Relaxed structures from a DFT study of Fe on Ta's site in LiTaO3 (R3c)

They can include metastable forms and reference structures, such as a clean host or a free molecule. Learned potentials proposed many of the starting structures, and made any amorphous part.

A periodic cell (FeLi16O48Ta15, charge +4, atomic moments summing to 2.8 μB), relaxed in r2SCAN with forces of up to 0.34 eV/Å left:
80
Lattice="5.1374 -8.8982 0 -5.1374 -8.8982 0 -5.1374 -2.9661 -9.201" pbc="T T T"
Li -2.735 -16.358 -9.129
Li -5.055 -11.93 -9.118
Li -2.53 -7.411 -9.117
Ta -5.251 -6.194 -8.663
Ta -5.163 -14.814 -8.48
Ta -7.618 -10.394 -8.532
Ta -2.513 -10.376 -8.443
O -4.13 -16.098 -7.481
O -6.783 -15.034 -7.485
O -1.666 -15.044 -7.521
O -4.516 -13.276 -7.511
O -6.72 -11.682 -7.456
O -1.376 -11.592 -7.474
O -4.168 -10.602 -7.481
O -7.087 -8.852 -7.515
O -1.933 -8.806 -7.52
O -4.164 -7.247 -7.493
O -4.217 -19.293 -7.402
O -4.681 -4.468 -7.173
Li -2.583 -13.304 -7.013
Li -5.189 -17.604 -6.886
Li -7.541 -13.373 -6.761
Li -5.134 -8.926 -6.79
Fe 0.181 -11.482 -6.275
Ta -2.555 -16.29 -6.174
Ta -5.103 -11.843 -6.178
Ta -2.612 -7.421 -6.18
O -0.294 -13.327 -6.09
O -3.583 -2.994 -5.317
O -3.603 -17.62 -5.217
O -3.133 -14.718 -5.192
O -6.162 -13.147 -5.197
O -3.414 -12.12 -5.217
O -0.628 -10.449 -5.197
O -5.742 -10.329 -5.2
O -3.579 -8.726 -5.193
O -0.944 -7.686 -5.208
O -6.07 -7.633 -5.2
O -3.185 -5.828 -5.23
Li -5.173 -14.854 -4.918
Li -2.529 -19.217 -4.518
Li -2.623 -10.403 -4.529
Li -5.05 -6.068 -4.456
Ta -5.149 -8.904 -3.856
Ta 0.01 -8.887 -3.861
Ta -2.78 -13.346 -3.752
Ta -2.53 -4.51 -3.821
O -1.554 -14.592 -2.986
O 0.904 -13.536 -2.964
O -1.641 -18.028 -2.887
O -1.955 -11.826 -2.915
O -4.121 -10.209 -2.881
O 1 -10.2 -2.889
O -1.634 -9.127 -2.904
O 0.699 -7.372 -2.903
O -4.518 -7.345 -2.923
O -1.592 -5.816 -2.876
O -1.959 -2.914 -2.931
O -4.337 -13.487 -2.79
Li -5.221 -11.74 -2.376
Li -2.64 -7.449 -2.374
Li -2.461 -16.331 -2.266
Li -0.021 -11.862 -2.303
Ta -0.001 -14.789 -1.588
Ta 2.534 -10.405 -1.562
Ta 0.032 -6.075 -1.584
Ta -2.573 -10.385 -1.545
O -1.052 -16.104 -0.669
O -0.646 -13.28 -0.612
O 1.549 -11.712 -0.603
O -0.934 -10.57 -0.6
O -0.98 -7.349 -0.586
O -3.519 -6.177 -0.597
O 1.612 -6.126 -0.574
O -0.787 -4.545 -0.591
O -0.917 -1.748 -0.584
O -3.601 -11.688 -0.527
O -3.27 -8.886 -0.521
O 1.987 -8.87 -0.546
Li -0.096 -17.777 -0.237

A periodic cell (FeLi16O48Ta15, charge +5), relaxed in r2SCAN with forces of up to 0.56 eV/Å left:
80
Lattice="5.1374 -8.8982 0 -5.1374 -8.8982 0 -5.1374 -2.9661 -9.201" pbc="T T T"
Li -2.708 -16.393 -9.114
Li -7.68 -16.184 -9.115
Li -5.076 -11.935 -9.103
Ta -5.263 -6.146 -8.663
Ta -2.629 -10.242 -8.611
Ta -5.114 -14.847 -8.515
Ta -7.674 -10.424 -8.492
O -0.443 -12.338 -7.715
O -1.744 -12.011 -7.67
O -6.721 -15.111 -7.462
O -1.59 -15.016 -7.457
O -4.168 -10.655 -7.515
O -7.097 -8.872 -7.493
O -1.889 -8.941 -7.454
O -4.117 -7.204 -7.512
O -4.103 -16.097 -7.439
O -4.551 -13.334 -7.449
O -6.743 -11.727 -7.427
O -4.147 -19.538 -7.201
Li -5.128 -17.7 -6.86
Li -2.67 -13.492 -6.802
Li -7.432 -13.438 -6.754
Li -5.122 -8.923 -6.845
Ta -2.502 -16.333 -6.162
Ta -5.089 -11.832 -6.159
Ta -2.598 -7.437 -6.182
Fe 0.236 -11.64 -5.956
Li -5.103 -14.86 -5.511
O -0.597 -12.947 -5.391
O -3.566 -17.601 -5.166
O -3.106 -14.722 -5.209
O -6.135 -13.186 -5.185
O -3.435 -12.103 -5.183
O -0.571 -10.405 -5.185
O -5.754 -10.333 -5.201
O -3.561 -8.762 -5.208
O -0.923 -7.695 -5.192
O -6.021 -7.623 -5.184
O -3.18 -5.841 -5.246
O -3.444 -3.082 -5.223
Li -2.488 -19.194 -4.495
Li -2.602 -10.405 -4.495
Li -5.077 -5.965 -4.53
Ta -5.102 -8.902 -3.883
Ta -2.744 -13.367 -3.768
Ta 0.052 -8.806 -3.818
Ta -2.468 -4.562 -3.817
O -1.548 -14.623 -2.958
O -1.591 -18.067 -2.88
O 0.943 -13.575 -2.95
O -1.922 -11.826 -2.927
O -4.089 -10.191 -2.868
O 1.021 -10.226 -2.933
O -1.592 -9.117 -2.892
O -4.511 -7.381 -2.867
O -1.942 -2.966 -2.93
O -4.283 -13.488 -2.756
O 0.766 -7.373 -2.796
O -1.601 -5.891 -2.804
Li -2.411 -16.358 -2.407
Li 0.007 -11.876 -2.367
Li -5.19 -11.733 -2.432
Li -2.65 -7.519 -2.283
Ta -0.009 -14.795 -1.588
Ta -2.52 -10.403 -1.557
Ta 2.519 -10.412 -1.592
Ta -0.029 -6.058 -1.609
Li -5.143 -8.917 -0.778
O -1.052 -16.151 -0.652
O -0.914 -1.774 -0.655
O -0.666 -13.296 -0.61
O 1.577 -11.755 -0.605
O -0.892 -10.58 -0.586
O 1.937 -8.87 -0.613
O -3.189 -8.843 -0.594
O -0.771 -4.521 -0.553
O -3.578 -11.614 -0.477
O -0.964 -7.304 -0.504
O -3.566 -6.19 -0.512
O 1.607 -6.032 -0.534

A periodic cell (FeLi16O48Ta15, charge +5, atomic moments summing to 1.9 μB), relaxed in r2SCAN with forces of up to 0.21 eV/Å left:
80
Lattice="5.1374 -8.8982 0 -5.1374 -8.8982 0 -5.1374 -2.9661 -9.201" pbc="T T T"
Li -2.723 -16.42 -9.12
Li -7.659 -16.164 -9.109
Li -5.081 -11.929 -9.097
Ta -5.259 -6.186 -8.684
Ta -2.663 -10.185 -8.647
Ta -5.096 -14.843 -8.51
Ta -7.653 -10.447 -8.499
O -0.457 -12.209 -7.741
O -1.733 -11.948 -7.645
O -6.705 -15.102 -7.455
O -6.705 -11.724 -7.46
O -4.167 -10.635 -7.522
O -7.099 -8.885 -7.491
O -1.895 -8.916 -7.472
O -4.109 -7.211 -7.511
O -4.089 -16.109 -7.448
O -1.552 -14.982 -7.429
O -4.524 -13.34 -7.441
O -4.229 -19.546 -7.26
Li -5.132 -17.72 -6.88
Li -2.673 -13.492 -6.776
Li -7.421 -13.427 -6.768
Li -5.124 -8.921 -6.83
Ta -2.504 -16.342 -6.167
Ta -5.088 -11.826 -6.174
Ta -2.591 -7.433 -6.182
Fe 0.191 -11.709 -5.863
Li -5.112 -14.851 -5.503
O -0.681 -13.029 -5.281
O -3.555 -17.612 -5.164
O -3.122 -14.742 -5.205
O -6.149 -13.162 -5.194
O -3.44 -12.104 -5.193
O -5.748 -10.326 -5.206
O -3.55 -8.757 -5.204
O -0.912 -7.705 -5.199
O -6.021 -7.626 -5.185
O -3.171 -5.835 -5.245
O -3.449 -3.067 -5.199
O -0.593 -10.428 -5.135
Li -2.48 -19.194 -4.491
Li -2.612 -10.412 -4.492
Li -5.078 -5.961 -4.534
Ta -5.096 -8.901 -3.889
Ta -2.727 -13.374 -3.787
Ta 0.049 -8.826 -3.829
Ta -2.483 -4.543 -3.819
O -1.548 -14.625 -2.952
O -1.578 -18.072 -2.871
O 0.945 -13.572 -2.937
O -1.929 -11.831 -2.915
O -4.084 -10.191 -2.868
O 1.03 -10.218 -2.908
O -1.584 -9.117 -2.879
O -4.513 -7.383 -2.863
O -1.932 -2.964 -2.911
O -4.286 -13.493 -2.79
O 0.773 -7.389 -2.804
O -1.611 -5.894 -2.835
Li -5.175 -11.743 -2.453
Li -2.397 -16.361 -2.425
Li 0.008 -11.879 -2.35
Li -2.654 -7.523 -2.28
Ta -0.046 -6.055 -1.655
Ta 0.002 -14.796 -1.58
Ta -2.513 -10.415 -1.56
Ta 2.538 -10.417 -1.577
Li -5.142 -8.909 -0.839
O -1.066 -16.145 -0.657
O -0.655 -13.298 -0.6
O 1.592 -11.756 -0.598
O -0.888 -10.584 -0.58
O -3.196 -8.861 -0.587
O 1.958 -8.874 -0.579
O 1.592 -5.982 -0.561
O -0.796 -4.538 -0.569
O -0.901 -1.765 -0.627
O -3.58 -11.625 -0.482
O -0.97 -7.302 -0.536
O -3.561 -6.209 -0.526

A periodic cell (FeLi16O48Ta15, charge +4, atomic moments summing to 2.8 μB), relaxed in r2SCAN with forces of up to 0.34 eV/Å left:
80
Lattice="5.1374 -8.8982 0 -5.1374 -8.8982 0 -5.1374 -2.9661 -9.201" pbc="T T T"
Li -2.728 -16.355 -9.132
Li -5.064 -11.923 -9.118
Li -2.529 -7.411 -9.12
Ta -5.248 -6.182 -8.662
Ta -5.159 -14.813 -8.483
Ta -7.633 -10.384 -8.508
Ta -2.515 -10.38 -8.442
O -4.127 -16.102 -7.487
O -6.781 -15.032 -7.487
O -1.664 -15.037 -7.52
O -4.513 -13.275 -7.515
O -6.716 -11.683 -7.459
O -1.389 -11.597 -7.469
O -4.17 -10.6 -7.481
O -7.07 -8.843 -7.515
O -1.932 -8.806 -7.524
O -4.162 -7.242 -7.495
O -4.216 -19.319 -7.416
O -4.686 -4.467 -7.158
Li -2.583 -13.302 -7.007
Li -5.181 -17.621 -6.896
Li -7.545 -13.371 -6.762
Li -5.134 -8.924 -6.793
Fe 0.16 -11.495 -6.285
Ta -2.554 -16.297 -6.183
Ta -5.105 -11.844 -6.181
Ta -2.609 -7.419 -6.186
O -0.299 -13.34 -6.067
O -3.586 -2.999 -5.326
O -3.603 -17.619 -5.219
O -3.132 -14.721 -5.194
O -6.161 -13.147 -5.2
O -3.416 -12.121 -5.219
O -0.635 -10.451 -5.196
O -5.739 -10.328 -5.2
O -3.584 -8.722 -5.196
O -0.945 -7.694 -5.212
O -6.073 -7.633 -5.195
O -3.18 -5.833 -5.23
Li -5.181 -14.858 -4.866
Li -2.532 -19.224 -4.525
Li -2.627 -10.402 -4.536
Li -5.045 -6.069 -4.459
Ta -5.149 -8.904 -3.853
Ta 0.012 -8.892 -3.862
Ta -2.784 -13.349 -3.761
Ta -2.534 -4.504 -3.827
O -1.554 -14.59 -2.986
O 0.906 -13.539 -2.959
O -1.642 -18.024 -2.889
O -1.949 -11.829 -2.923
O -4.12 -10.212 -2.884
O 1.004 -10.2 -2.889
O -1.635 -9.132 -2.908
O 0.692 -7.369 -2.907
O -4.515 -7.346 -2.923
O -1.59 -5.81 -2.885
O -1.956 -2.911 -2.932
O -4.336 -13.49 -2.794
Li -5.218 -11.745 -2.376
Li -2.636 -7.446 -2.362
Li -2.467 -16.326 -2.268
Li -0.017 -11.862 -2.299
Ta 0.003 -14.791 -1.584
Ta 2.539 -10.401 -1.561
Ta 0.025 -6.076 -1.577
Ta -2.575 -10.375 -1.541
O -1.054 -16.104 -0.67
O -0.644 -13.278 -0.615
O 1.552 -11.711 -0.604
O -0.931 -10.572 -0.603
O -0.99 -7.342 -0.584
O -3.519 -6.174 -0.591
O 1.608 -6.126 -0.574
O -0.78 -4.534 -0.594
O -0.911 -1.738 -0.585
O -3.597 -11.688 -0.529
O -3.261 -8.882 -0.528
O 1.982 -8.869 -0.548
Li -0.088 -17.767 -0.217

A periodic cell (FeLi16O48Ta15, charge +3), relaxed in r2SCAN with forces of up to 0.42 eV/Å left:
80
Lattice="5.1374 -8.8982 0 -5.1374 -8.8982 0 -5.1374 -2.9661 -9.201" pbc="T T T"
Li -2.673 -16.397 -9.138
Li -7.679 -16.21 -9.142
Li -5.145 -11.868 -9.104
Ta -5.263 -6.132 -8.683
Ta -2.591 -10.283 -8.605
Ta -5.096 -14.843 -8.496
Ta -7.77 -10.397 -8.372
O -0.369 -12.407 -7.633
O -4.087 -16.118 -7.455
O -6.723 -15.08 -7.468
O -1.576 -14.979 -7.457
O -1.691 -11.958 -7.5
O -6.666 -11.702 -7.486
O -4.128 -10.662 -7.502
O -1.911 -8.905 -7.489
O -7.007 -8.813 -7.506
O -4.12 -7.2 -7.529
O -4.511 -13.358 -7.421
O -4.098 -19.424 -7.255
Li -5.102 -8.917 -6.866
Li 0.017 -8.893 -6.869
Li -2.65 -13.482 -6.771
Li -7.447 -13.381 -6.786
Ta -2.482 -16.342 -6.171
Ta -5.101 -11.825 -6.17
Ta -2.594 -7.435 -6.2
Fe 0.053 -11.801 -5.984
Li -5.09 -14.836 -5.415
O -3.581 -3.199 -5.303
O -3.527 -17.589 -5.155
O -3.103 -14.731 -5.216
O -6.181 -13.168 -5.221
O -0.843 -13.009 -5.156
O -0.59 -10.394 -5.246
O -5.76 -10.319 -5.206
O -3.557 -8.76 -5.217
O -0.918 -7.676 -5.217
O -6.004 -7.598 -5.17
O -3.201 -5.864 -5.247
O -3.493 -12.084 -5.143
Li -7.674 -10.36 -4.589
Li 0.025 -14.805 -4.549
Li -2.57 -10.412 -4.522
Ta -5.098 -8.889 -3.872
Ta 0.027 -8.862 -3.884
Ta -2.648 -13.356 -3.801
Ta -2.514 -4.55 -3.845
O 1.007 -10.248 -2.953
O -1.961 -2.946 -2.98
O -1.598 -18.042 -2.889
O -1.55 -14.657 -2.911
O 0.932 -13.582 -2.924
O -1.93 -11.819 -2.862
O -4.101 -10.188 -2.856
O -1.603 -9.116 -2.904
O -4.478 -7.389 -2.851
O 0.73 -7.41 -2.855
O -1.59 -5.848 -2.851
O -4.219 -13.508 -2.797
Li -5.176 -11.787 -2.498
Li -2.458 -16.352 -2.409
Li -0.001 -11.886 -2.357
Li -2.601 -7.476 -2.168
Ta 0.017 -14.81 -1.57
Ta 2.515 -10.396 -1.613
Ta -0.013 -6.082 -1.639
Ta -2.514 -10.37 -1.545
O -0.928 -1.766 -0.674
O -0.997 -16.187 -0.608
O -0.649 -13.311 -0.59
O 1.583 -11.745 -0.614
O -0.886 -10.575 -0.573
Li -5.117 -8.942 -0.634
O 1.931 -8.866 -0.632
O -3.172 -8.826 -0.574
O -0.963 -7.264 -0.57
O 1.638 -6.087 -0.56
O -0.739 -4.492 -0.6
O -3.521 -6.164 -0.544
O -3.572 -11.583 -0.448

A periodic cell (FeLi38O114Ta37, charge -1, atomic moments summing to 3.9 μB), relaxed in r2SCAN:
190
Lattice="7.706 10.3812 4.6005 12.8434 -1.483 -4.6005 -5.1374 11.8642 -4.6005" pbc="T T T"
Li 7.717 10.33 -8.989
O 8.369 8.91 -7.561
O 6.201 10.567 -7.448
O 8.633 11.601 -7.443
Li 10.197 8.932 -6.863
Li 5.234 8.921 -6.843
Li 7.691 13.26 -6.801
Ta 10.271 5.924 -6.181
Ta 2.571 10.38 -6.179
Fe 7.701 10.385 -6.155
Ta 10.269 14.83 -6.17
O 12.2 3.012 -5.22
O 9.275 4.601 -5.216
O 6.791 5.726 -5.226
O 11.924 5.723 -5.224
O 9.621 7.449 -5.217
O 4.53 7.481 -5.229
O 1.571 9.059 -5.219
O 6.74 9.134 -5.24
O 11.808 9.076 -5.226
O -0.923 10.172 -5.225
O 4.21 10.19 -5.207
O 9.253 10.157 -5.241
O 1.919 11.914 -5.226
O 12.189 11.91 -5.226
O 7.057 11.981 -5.198
O 4.133 13.513 -5.221
O 9.283 13.528 -5.193
O 11.925 14.627 -5.222
O 6.775 14.661 -5.208
O 9.634 16.375 -5.224
O 11.839 17.958 -5.219
Li 10.272 2.954 -4.556
Li 2.59 7.421 -4.567
Li 7.706 7.45 -4.624
Li 12.827 7.423 -4.571
Li -0.011 11.865 -4.564
Li 5.17 11.866 -4.603
Li 10.228 11.857 -4.613
Li 7.713 16.312 -4.551
Li 12.85 16.315 -4.563
Ta 12.843 4.444 -3.877
Ta 7.702 4.45 -3.872
Ta -0.012 8.882 -3.888
Ta 5.17 8.929 -3.899
Ta 10.235 8.908 -3.9
Ta 2.569 13.344 -3.879
Ta 7.664 13.291 -3.911
Ta 12.84 13.337 -3.879
Ta 10.275 17.805 -3.874
Ta 15.435 17.807 -3.857
Ta 10.318 -0.026 -3.832
Ta -2.616 13.329 -3.838
O 8.641 -0.21 -2.911
O 5.777 1.529 -2.919
O 10.922 1.541 -2.914
O 3.569 3.123 -2.919
O 8.706 3.128 -2.919
O 13.835 3.122 -2.909
O 6.056 4.242 -2.92
O 11.19 4.251 -2.924
O 3.219 5.981 -2.922
O 8.35 5.981 -2.917
O 13.481 5.984 -2.923
O 1.011 7.577 -2.92
O 6.153 7.584 -2.939
O 11.259 7.596 -2.926
O -1.652 8.691 -2.918
O 3.518 8.693 -2.926
O 8.614 8.7 -2.91
O 13.756 8.693 -2.927
O 0.638 10.421 -2.921
O 5.792 10.443 -2.908
O 10.896 10.443 -2.947
O 16.055 10.425 -2.913
O -1.565 12.019 -2.921
O 3.562 12.021 -2.912
O 8.7 12.033 -2.895
O 13.846 12.023 -2.918
O 0.916 13.14 -2.923
O 11.195 13.145 -2.916
O 16.335 13.137 -2.908
O 6.035 13.159 -2.892
O -1.939 14.875 -2.912
O 3.211 14.875 -2.928
O 8.331 14.895 -2.922
O 13.486 14.871 -2.922
O 16.422 16.441 -2.924
O 0.997 16.466 -2.927
O 6.126 16.486 -2.91
O 11.272 16.476 -2.916
O 3.482 17.586 -2.927
O 8.627 17.601 -2.921
O 13.764 17.578 -2.925
O 10.936 19.329 -2.915
Li 7.708 1.482 -2.266
Li 0.006 5.93 -2.26
Li 5.142 5.936 -2.272
Li 10.271 5.941 -2.269
Li 15.408 5.932 -2.259
Li 2.568 10.373 -2.271
Li 7.705 10.389 -2.273
Li 12.83 10.383 -2.273
Li -0.011 14.826 -2.268
Li 5.127 14.838 -2.255
Li 10.255 14.829 -2.278
Li 15.409 14.821 -2.261
Li 7.701 19.276 -2.26
Ta -0.005 2.955 -1.57
Ta 5.123 2.953 -1.566
Ta 10.279 2.976 -1.572
Ta 2.576 7.419 -1.585
Ta 7.7 7.416 -1.582
Ta 12.835 7.419 -1.584
Ta 17.993 7.411 -1.568
Ta -0.003 11.86 -1.587
Ta 5.134 11.874 -1.576
Ta 10.267 11.867 -1.586
Ta 15.427 11.858 -1.56
Ta 2.559 16.314 -1.573
Ta 7.717 16.277 -1.6
Ta 12.851 16.316 -1.588
Ta 5.128 20.758 -1.573
O 1.92 0.04 -0.606
O 4.123 1.647 -0.608
O 1.633 2.748 -0.593
O 6.78 2.758 -0.62
O 4.487 4.499 -0.622
O 9.619 4.509 -0.627
O 1.573 6.096 -0.617
O 6.697 6.092 -0.625
O 11.837 6.094 -0.624
O 4.221 7.213 -0.622
O 9.348 7.216 -0.623
O 14.483 7.219 -0.619
O 1.924 8.947 -0.624
O 7.056 8.947 -0.614
O 17.361 8.936 -0.587
O 12.191 8.951 -0.625
O 4.128 10.542 -0.617
O 9.27 10.544 -0.614
O 14.409 10.537 -0.615
O 19.553 10.534 -0.599
O 17.062 11.642 -0.603
O 1.638 11.654 -0.617
O 6.778 11.66 -0.608
O 11.921 11.653 -0.626
O 4.479 13.392 -0.603
O 9.633 13.397 -0.617
O 14.768 13.393 -0.617
O 1.562 14.979 -0.622
O 6.7 14.986 -0.609
O 11.843 14.998 -0.617
O 4.214 16.095 -0.62
O 9.358 16.108 -0.615
O 1.914 17.83 -0.639
O 7.073 17.838 -0.624
O 4.14 19.414 -0.639
O 1.651 20.544 -0.62
Li 2.568 4.439 0.044
Li 7.7 4.447 0.035
Li 5.134 8.9 0.042
Li 10.27 8.9 0.038
Li 15.423 8.905 0.041
Li 2.559 13.343 0.049
Li 7.708 13.345 0.042
Li 12.842 13.347 0.036
Li 5.144 17.78 0.028
Ta 5.132 5.929 0.722
Ta 10.267 5.936 0.722
Ta 2.57 10.378 0.723
Ta 7.701 10.38 0.725
Ta 12.837 10.38 0.722
Ta 5.136 14.826 0.727
Ta 10.275 14.831 0.721
O 3.485 5.728 1.676
O 5.78 7.462 1.678
O 10.917 7.471 1.671
O 3.569 9.06 1.69
O 8.703 9.056 1.683
O 13.847 9.058 1.678
O 6.053 10.178 1.686
O 11.192 10.176 1.683
O 8.352 11.91 1.687
O 6.136 13.5 1.692
O 8.632 14.618 1.69
O 5.79 16.354 1.683
Li 7.703 7.404 2.345
Li 5.132 11.859 2.364
Li 10.274 11.861 2.358

A periodic cell (FeLi38O114Ta37, charge +1, atomic moments summing to 3.7 μB), relaxed in r2SCAN with forces of up to 0.11 eV/Å left:
190
Lattice="7.706 10.3812 4.6005 12.8434 -1.483 -4.6005 -5.1374 11.8642 -4.6005" pbc="T T T"
Li 7.711 10.373 -9.091
O 8.307 9.014 -7.501
O 6.195 10.556 -7.461
O 8.609 11.626 -7.483
Li 5.128 8.914 -6.929
Li 10.217 8.9 -6.876
Li 7.7 13.314 -6.858
Fe 7.701 10.482 -6.288
Ta 10.278 5.927 -6.183
Ta 2.567 10.38 -6.182
Ta 10.278 14.834 -6.183
O 6.881 9.202 -5.262
O 9.14 10.195 -5.278
O 7.094 11.851 -5.341
O 12.194 3.019 -5.221
O 9.28 4.61 -5.218
O 6.807 5.725 -5.227
O 11.927 5.733 -5.219
O 4.594 7.524 -5.248
O 9.627 7.474 -5.228
O 1.581 9.055 -5.211
O 11.761 9.106 -5.236
O -0.911 10.175 -5.225
O 4.254 10.169 -5.245
O 1.931 11.902 -5.219
O 12.185 11.928 -5.222
O 4.129 13.498 -5.221
O 9.275 13.496 -5.231
O 6.784 14.58 -5.238
O 11.92 14.634 -5.219
O 9.626 16.362 -5.22
O 11.84 17.951 -5.221
Li 10.27 2.958 -4.569
Li 2.579 7.404 -4.585
Li 7.736 7.403 -4.59
Li 12.848 7.423 -4.581
Li 5.155 11.848 -4.601
Li 0.001 11.867 -4.574
Li 7.698 16.306 -4.574
Li 12.865 16.322 -4.574
Li 10.256 11.89 -4.536
Ta 10.295 -0.003 -3.866
Ta 7.708 4.447 -3.874
Ta 12.825 4.443 -3.866
Ta 10.28 8.848 -3.868
Ta -0.001 8.909 -3.872
Ta 5.088 8.929 -3.857
Ta -2.579 13.341 -3.876
Ta 7.728 13.345 -3.896
Ta 12.844 13.349 -3.88
Ta 2.574 13.351 -3.872
Ta 10.286 17.782 -3.871
Ta 15.425 17.852 -3.851
O 6.163 7.609 -2.973
O 10.885 10.436 -2.971
O 6.059 13.107 -2.976
O 8.645 -0.219 -2.914
O 5.771 1.528 -2.923
O 10.924 1.533 -2.926
O 3.567 3.13 -2.922
O 8.71 3.115 -2.921
O 13.837 3.127 -2.914
O 6.06 4.24 -2.92
O 11.185 4.244 -2.912
O 3.213 6.005 -2.941
O 8.356 5.979 -2.923
O 13.477 5.981 -2.917
O 1.008 7.583 -2.916
O 11.251 7.57 -2.915
O -1.644 8.699 -2.917
O 3.492 8.722 -2.915
O 8.615 8.705 -2.941
O 13.744 8.683 -2.939
O 0.634 10.434 -2.907
O 5.805 10.438 -2.939
O 16.054 10.425 -2.921
O -1.591 12.022 -2.912
O 3.563 12.015 -2.921
O 8.709 12.011 -2.944
O 13.848 12.031 -2.921
O 0.905 13.141 -2.924
O 11.196 13.149 -2.921
O 16.341 13.133 -2.921
O 8.347 14.849 -2.93
O -1.937 14.877 -2.921
O 3.209 14.877 -2.921
O 13.497 14.891 -2.922
O 1.007 16.487 -2.927
O 6.147 16.467 -2.933
O 11.284 16.476 -2.902
O 16.421 16.501 -2.91
O 3.491 17.595 -2.922
O 8.629 17.577 -2.924
O 13.766 17.61 -2.924
O 10.917 19.322 -2.921
Li 7.7 1.473 -2.266
Li -0.006 5.931 -2.264
Li 5.14 5.943 -2.286
Li 15.415 5.927 -2.268
Li 7.71 10.385 -2.282
Li 12.833 10.381 -2.284
Li -0.001 14.846 -2.272
Li 5.138 14.822 -2.285
Li 10.279 14.83 -2.256
Li 15.429 14.833 -2.273
Li 7.708 19.278 -2.265
Li 10.264 5.915 -2.242
Li 2.548 10.397 -2.241
Ta -0.013 2.963 -1.579
Ta 5.133 2.967 -1.576
Ta 10.261 2.958 -1.578
Ta 2.549 7.393 -1.562
Ta 7.705 7.422 -1.588
Ta 12.871 7.411 -1.562
Ta 17.988 7.409 -1.578
Ta -0.009 11.89 -1.587
Ta 5.14 11.867 -1.587
Ta 10.271 11.862 -1.585
Ta 15.415 11.861 -1.574
Ta 2.566 16.335 -1.566
Ta 7.696 16.322 -1.576
Ta 12.875 16.308 -1.589
Ta 5.142 20.773 -1.579
O 1.924 0.057 -0.622
O 4.12 1.649 -0.605
O 1.623 2.752 -0.592
O 6.779 2.752 -0.621
O 4.486 4.497 -0.622
O 9.637 4.491 -0.619
O 1.568 6.08 -0.61
O 6.689 6.102 -0.646
O 11.841 6.096 -0.625
O 4.216 7.216 -0.634
O 9.351 7.207 -0.63
O 14.501 7.218 -0.614
O 1.925 8.944 -0.626
O 7.061 8.949 -0.629
O 12.196 8.943 -0.628
O 17.361 8.93 -0.585
O 4.125 10.548 -0.628
O 9.27 10.543 -0.628
O 14.415 10.535 -0.618
O 19.548 10.534 -0.613
O 11.924 11.643 -0.643
O 17.063 11.639 -0.609
O 1.619 11.652 -0.613
O 6.784 11.66 -0.629
O 4.502 13.402 -0.64
O 9.642 13.399 -0.626
O 14.773 13.393 -0.618
O 1.562 14.998 -0.621
O 6.706 14.984 -0.628
O 11.852 15.025 -0.608
O 4.219 16.113 -0.619
O 9.352 16.099 -0.634
O 7.061 17.843 -0.618
O 1.94 17.86 -0.61
O 4.142 19.467 -0.593
O 1.655 20.559 -0.626
Li 2.564 4.436 0.046
Li 7.701 4.451 0.036
Li 5.137 8.904 0.035
Li 10.27 8.898 0.036
Li 15.431 8.901 0.045
Li 2.568 13.349 0.032
Li 7.71 13.343 0.032
Li 12.841 13.347 0.032
Li 5.127 17.808 0.04
Ta 5.134 5.935 0.714
Ta 10.276 5.938 0.724
Ta 2.568 10.376 0.725
Ta 7.703 10.381 0.721
Ta 12.845 10.379 0.714
Ta 5.137 14.834 0.714
Ta 10.27 14.835 0.723
O 3.484 5.723 1.674
O 5.778 7.465 1.673
O 10.918 7.464 1.683
O 3.567 9.061 1.687
O 8.712 9.06 1.678
O 13.857 9.059 1.683
O 6.053 10.175 1.676
O 11.199 10.176 1.676
O 8.348 11.917 1.676
O 6.139 13.51 1.681
O 8.631 14.627 1.688
O 5.78 16.368 1.678
Li 7.705 7.418 2.346
Li 5.137 11.86 2.338
Li 10.269 11.864 2.332
